Formula, Symmetry, System, Method, Remark, Result, expt.
Ba3Cu2Cd2As4, P-3m1, -, DFT-r2SCAN, without LO-TO splitting, maximum zone-center phonon frequency (no LO-TO splitting) 175 cm^-1, -
Mn2CoAl, #216, "biaxial ε∥ = +1.5%, (110) plane", WC, -, magnetization M 1.80 μ_B/atom, "unstrained Mn2CoAl (inverse Heusler, F-43m): saturation moment per atom 0.5 μB"
In3AlPAs3, #25, -, PET-MAD-S 1.6 (machine-learned potential), without LO-TO splitting, maximum zone-center phonon frequency (no LO-TO splitting) 381 cm^-1, -
AgNi5, #65, -, DFT-r2SCAN, doubtful, Γ-point frequency of the computational cell's topmost phonon branch 278.9 cm^-1, -
Pb4SnS4Se, #166, -, vdW-DF-cx, -, mean atomic volume 26.0 Å³/atom, -
CsAgS, P-6m2, -, DFT-PBEsol, -, directional harmonic mean hole mass ⟨1/mh*⟩⁻¹ 0.369 m0; isotropic shear modulus μ (Hill approximation) 18.98 GPa; polycrystalline Young's modulus (Hill) 48.56 GPa; elastic stiffness coefficient c11 81.10 GPa; elastic stiffness coefficient c12 38.41 GPa, -
CdGa4Bi4Te, #160, -, OFR2, -, theoretical energy band gap 0.00 eV, -
Ru3ZnAl4, Pmmm, -, PBEsol+DMFT, -, largest persistent d-electron local moment in the paramagnet 0.026 Bohr magnetons; largest instantaneous d-electron local moment 1.369 Bohr magnetons; effective mass enhancement 1.095, -
Na2HOCl, #99, -, MS1, -, effective mass of electrons 0.46 m0, -
SnGe5P6, Cm, at 3 GPa, r2SCAN+D3(BJ), -, wavenumber of the lowest-lying optical phonon at the Brillouin zone centre (negative if imaginary) 68.43 cm^-1, -
TaCoGe, #129, "ε_[001] = +1.5%, uniaxial", r2SCAN+SOC, -, mean atomic volume 14.0 Å³/atom, -
BaZn, #123, -, DFT (LDA), doubtful: it includes the strain energy of another functional's geometry, formation energy from the elements -0.08 eV/atom, -
LiNiH3, #221, -, DFT (LDA), -, formation energy from the elements -0.42 eV/atom, -
MgNb2O6, #12, -, SevenNet-0 (machine-learned potential), -, bulk modulus B 93 GPa, -
Ga4P3As, #156, -, HLE17, -, theoretical min. direct gap 1.494 eV, -
NaY2AgSe4, #10, P = 1 GPa, DFT-r2SCAN, -, a-axis lattice constant 7.078 Å; b 4.112 Å; lattice parameter c 7.113 Å; ρ 5.326 g cm⁻³; nearest-neighbor distance averaged over all atoms 2.874 Å; minimum first-shell distance around Ag 2.921 Å, -
Cu2ZnGeTe4, I-42m, -1.5% uniaxial strain along [110], HISS, -, theoretical energy band gap 0.69 eV, -
MgZnO2, #123, "superlattice, 3/3 stacking", PET-OMat-S (machine-learned potential), -, "average κL at room temperature 7.289 W/m-K; lattice thermal conductivity perpendicular to the c axis at room temperature 7.519 W/m-K; c-axis κ_lat at room temperature 6.829 W/m-K; κl,avg (300 K, no isotope scattering) 7.385 W/m-K", -
zinc-blende GaN, -, P = 3 GPa, DFT (LDA), -, mean atomic volume 11.4 Å³/atom, GaN (P63mc) at ambient pressure: volume 11.52 Å³/atom (diffraction)
LiSrCuF6, #149, "ε_[1-100] = +0.75%, uniaxial", DFT-HSE06, -, theoretical energy band gap 4.18 eV, -
PbSn5Te6, C2/m, -, DFT-HSE06, -, mean atomic volume 32.5 Å³/atom, -
NbPt2, #71, -, SOGGA11, -, DOS within ~0.2 eV of EF 0.539 states/eV per atom; mean Fermi speed 6.270 10⁵ m/s, -
Cs2AgAlCl6, #225, -, DFT-r2SCAN, -, "wavenumber of the lowest-lying optical phonon at the Brillouin zone centre (negative if imaginary) 56.42 cm^-1; relative permittivity εr (electronic contribution, averaged over directions) 3.147; static refractive index n(0) averaged over directions 1.774; linear birefringence (e-ray index minus o-ray index) 0.000", -
La2GaSi2, #127, cell parameters taken from Y2GaSi2, LDA (VWN), -, DOS within ~0.2 eV of EF 0.465 states/eV per atom, -
Mg2CdN2, I4/mmm, on the lattice of Mg2ZnN2, r2SCAN-L, -, DOS within ~0.2 eV of EF 0.152 states/eV per atom, -
CuCrO2, #63, P = 4.5 GPa, DFT-r2SCAN, -, theoretical energy band gap 1.93 eV, CuCrO2 (R-3m) at ambient pressure: band gap 3.2 eV
MgZn3SeSTe2, #6, -, DFT-r2SCAN, -, formation energy from the elements -0.83 eV/atom, -
Y3Au2, #65, cell parameters taken from Y3Cu2, DFT-HSE06, -, DOS within ~0.2 eV of EF 0.578 states/eV per atom, -
TiSiC2, #186, -, DFT-r2SCAN, -, formation energy from the elements -0.26 eV/atom, -
Sc3CuIn3Si2, #189, -, PET-OMAD-S (machine-learned potential), -, bulk modulus B 91 GPa, -
B2 PdAl, #221, "biaxial ε∥ = +1.2%, (001) plane", DFT-r2SCAN, "doubtful: the k-mesh, or the interpolation on it, may be too coarse; without LO-TO splitting", maximum zone-center phonon frequency (no LO-TO splitting) 235 cm^-1, -
Lu4Se5S, #6, -, AM05, -, effective mass of electrons 0.64 m0, -